DFT (r2SCAN) predicts that Al5Ag3S9 [P1] has a theoretical smallest valence-to-conduction band separation at the same k-point of 2.42 eV.

HSEsol gives GaAl3O6 [R3] a theoretical smallest valence-to-conduction band separation at the same k-point of 7.11 eV, a theoretical band-gap energy (incl. SOC) of 7.03 eV, a crystallographic density D_x of 4.77 g/cm3 and a decomposition energy ΔE_d (compound minus competing phases) of 8 meV/atom. Measurements on GaAl3O6 (alloy, R-3c) find a band gap of 7.88 eV (film, XPS energy-loss onset).

hybrid DFT (HSE06) predicts that hexagonal Li2O2 [P63/mmc] has a theoretical smallest valence-to-conduction band separation at the same k-point of 4.69 eV, a crystallographic density D_x of 2.38 g/cm3 and a decomposition energy ΔE_d (compound minus competing phases) of -5 meV/atom. In experiments on it, the optical gap is 3.0 eV (powder, 295 K, UV/Vis diffuse reflectance) and the density is 2.3 g/cm³.

hybrid DFT (HSE06) gives ScInO3 [Ibca] a theoretical smallest valence-to-conduction band separation at the same k-point of 4.01 eV and a theoretical band-gap energy (incl. SOC) of 4.01 eV.

hybrid DFT (HSE06) gives TiMnYO4F [Pnma] a theoretical smallest valence-to-conduction band separation at the same k-point of 3.97 eV, a crystallographic density D_x of 4.23 g/cm3 and a decomposition energy ΔE_d (compound minus competing phases) of 63 meV/atom.

r²SCAN+rVV10 gives CsGe2SiP3 [Pnma] a theoretical smallest valence-to-conduction band separation at the same k-point of 1.40 eV.

hybrid DFT (HSE06) predicts that TiHgO3 [R3c] has a theoretical smallest valence-to-conduction band separation at the same k-point of 2.86 eV, a theoretical band-gap energy (incl. SOC) of 2.80 eV, a crystallographic density D_x of 8.59 g/cm3 and a decomposition energy ΔE_d (compound minus competing phases) of 98 meV/atom.

hybrid DFT (HSE06) gives Lu2BaS4 [Pnma] a theoretical smallest valence-to-conduction band separation at the same k-point of 2.56 eV.

DFT (r2SCAN) predicts that Ir8K24O33 [Cmm2] has a theoretical smallest valence-to-conduction band separation at the same k-point of 0.43 eV.

hybrid DFT (HSE06) predicts that ordered InSb0.25As0.5P0.25 [P-42m] has a theoretical smallest valence-to-conduction band separation at the same k-point of 0.28 eV and a theoretical band-gap energy (incl. SOC) of 0.13 eV.

r²SCANh gives ordered CsK1.5Li1.5Ba0.5Ca0.5NiAs2S2 [P-1] a theoretical smallest valence-to-conduction band separation at the same k-point of 1.43 eV, a theoretical band-gap energy (incl. SOC) of 1.43 eV, a crystallographic density D_x of 3.58 g/cm3 and a decomposition energy ΔE_d (compound minus competing phases) of 78 meV/atom.

hybrid DFT (HSE06) predicts that Ga2Ra2Se5 [Pbca] has a theoretical smallest valence-to-conduction band separation at the same k-point of 2.56 eV.

DFT (r2SCAN) gives Mn3V3O8 [P1] a theoretical smallest valence-to-conduction band separation at the same k-point of 0.28 eV.

HSE06+D3 predicts that Cu2AgPSe4 [I-4] has a theoretical smallest valence-to-conduction band separation at the same k-point of 1.27 eV, a theoretical band-gap energy (incl. SOC) of 1.19 eV, a crystallographic density D_x of 5.71 g/cm3 and a decomposition energy ΔE_d (compound minus competing phases) of 42 meV/atom.

hybrid DFT (HSE06) gives Ba3Ge2Se2 [P2/c] a theoretical smallest valence-to-conduction band separation at the same k-point of 0.88 eV and a theoretical band-gap energy (incl. SOC) of 0.83 eV.

HSEsol predicts that Na2Mg3Zn3Be4Sc2Se14 [Pm] has a theoretical smallest valence-to-conduction band separation at the same k-point of 2.20 eV, a crystallographic density D_x of 4.43 g/cm3 and a decomposition energy ΔE_d (compound minus competing phases) of 51 meV/atom.

r²SCAN+U gives ordered W0.5Mo0.5O3 [P2_1/c] a theoretical smallest valence-to-conduction band separation at the same k-point of 2.07 eV.

DFT (r2SCAN) gives Zr10Hf6LiO29N [P1] a theoretical smallest valence-to-conduction band separation at the same k-point of 1.23 eV.

hybrid DFT (HSE06) predicts that TaTlO4 [P2/c] has a theoretical smallest valence-to-conduction band separation at the same k-point of 3.89 eV.

r²SCAN+rVV10 gives BiIn2O3F3 [P21212] a theoretical smallest valence-to-conduction band separation at the same k-point of 2.54 eV.

hybrid DFT (HSE06) predicts that Ti2Nb3O19P3 [P2/c] has a theoretical smallest valence-to-conduction band separation at the same k-point of 4.14 eV.

hybrid DFT (HSE06) gives B5As3S3 [Cc] a theoretical smallest valence-to-conduction band separation at the same k-point of 2.22 eV and a theoretical band-gap energy (incl. SOC) of 2.10 eV.

hybrid DFT (HSE06) predicts that BiBa2I [R-3m] has a theoretical smallest valence-to-conduction band separation at the same k-point of 1.60 eV, a theoretical band-gap energy (incl. SOC) of 1.02 eV, a crystallographic density D_x of 5.32 g/cm3 and a decomposition energy ΔE_d (compound minus competing phases) of -20 meV/atom.

hybrid DFT (HSE06) gives half-Heusler RhTiSb a theoretical smallest valence-to-conduction band separation at the same k-point of 2.38 eV and a theoretical band-gap energy (incl. SOC) of 1.43 eV.

hybrid DFT (HSE06) predicts that pseudowollastonite-type SrGeO3 [C2/c] has a theoretical smallest valence-to-conduction band separation at the same k-point of 5.34 eV and a theoretical band-gap energy (incl. SOC) of 5.29 eV. When SrGeO3 (C2/c) is measured, the band gap is 5.2 eV (optical transmission). When SrGeO3 (cubic perovskite, Pm-3m) is measured, the smallest direct gap is 3.5 eV.

DFT (PBEsol) gives Nd2SrO4 [Cmcm] (remark: 4f levels left out) a theoretical smallest valence-to-conduction band separation at the same k-point of 2.64 eV.

hybrid DFT (HSE06) predicts that TiAl2La2BaO9 [P3c1] has a theoretical smallest valence-to-conduction band separation at the same k-point of 4.75 eV and a theoretical band-gap energy (incl. SOC) of 4.69 eV.

hybrid DFT (HSE06) gives SnBe4CaO7 [P6_3mc] a theoretical smallest valence-to-conduction band separation at the same k-point of 6.50 eV and a theoretical band-gap energy (incl. SOC) of 6.50 eV.

hybrid DFT (HSE06) predicts that CeHfO4 [Fd-3m] has a theoretical smallest valence-to-conduction band separation at the same k-point of 3.24 eV.

hybrid DFT (HSE06) predicts that OsGe [P213] has a theoretical smallest valence-to-conduction band separation at the same k-point of 0.99 eV and a theoretical band-gap energy (incl. SOC) of 0.53 eV.

hybrid DFT (HSE06) predicts that tetragonal Na3SbS4 [P-421c] has a theoretical smallest valence-to-conduction band separation at the same k-point of 3.12 eV.

hybrid DFT (HSE06) predicts that ordered Sn0.5Si0.5OF2 [Cmme] has a theoretical smallest valence-to-conduction band separation at the same k-point of 5.41 eV and a theoretical band-gap energy (incl. SOC) of 5.42 eV.